Within r2SCAN+rVV10, rhombohedral In3GaAlP5 (R3m, #160) is found to have a conduction-band effective mass of 0.13 mₑ.
Within DFT-PBEsol, rhombohedral RuCuAl2 (R3m, #160) (at the lattice parameters of AgCuAl2) is found to have a phonon-limited in-plane resistivity ρab at 300 K of 55.62 micro-ohm cm, an e-ph resistivity at 300 K (I ∥ c) of 19.98 micro-ohm cm, an electron-phonon coupling constant λ of 0.690 and an electron mean free path at 300 K of 3.555 nm.
Within DFT (r2SCAN), monoclinic Ta2O5 (C2/m, #12) (biaxial ε∥ = +1%, (100) plane) is found to have a unit-cell parameter a of 8.429 Å, a b-axis length of 6.832 Å, a c-axis lattice parameter of 5.659 Å, a ρ_calc of 5.899 g/cm^3, a mean nearest-neighbour distance of 1.871 Å and a min. Ta–1NN distance of 1.843 Å. Measurements on unstrained Ta2O5 (rhombic) find a density of 8.2 g/cm³.
cubic SrScIr4 (F-43m, #216) was studied in HISS, where its theoretical energy band gap equals 0.00 eV.
rhombohedral K3LuBr6 (R3, #146) was studied in DFT (LDA), where its conduction-band effective mass equals 0.36 mₑ.
Within DFT-PBEsol, tetragonal Sr2ScO3Cl (P4/nmm, #129) (uniaxial strain ε = -1.5% along [110]) is found to have a static k value of 29.9.
rhombohedral Pt3In (R-3m, #166) was studied in hybrid DFT (HSE06), where its theoretical energy band gap equals 0.00 eV. Measurements on Pt3In (Cu3Au type, Pm-3m) find a band gap of 0 eV (a metal, no gap).
ilmenite-type MgGeO3 (R-3) was studied in DFT (r2SCAN), where its atomic volume equals 9.7 A^3/atom. As measured, it has a volume of 9.67 Å³/atom (diffraction).
Within DFT-PBEsol, orthorhombic ZrVW (Imma, #74) is found to have a density of states within about 0.2 eV of the Fermi energy of 1.155 states/eV per atom, a polarization-averaged intraband plasma energy of 4.049 eV and a mean ρ0 × λ over crystal directions of 10.13 10⁻¹⁶ Ω m².
Within optB86b-vdW, SrZnInGe2 (Imm2) (remark: doubtful: it includes the strain energy of another functional's geometry) is found to have a ΔEf of -0.31 eV per atom.
tetragonal ZrSi3C4 (P-4m2, #115) was studied in GLLB-SC (remark: doubtful), where its reciprocal of the direction-averaged inverse hole effective mass equals 0.774 mₑ.
Within hybrid DFT (HSE06), triclinic RbMgAsBr3Cl3 (P1, #1) is found to have a ρ_calc of 2.986 g/cm^3, a mean nearest-neighbour distance of 2.620 Å, a unit-cell parameter a of 6.698 Å, a b-axis length of 6.713 Å, a c-axis lattice parameter of 7.565 Å and an average nearest-neighbor distance around Cl (CN = 2) of 2.513 Å.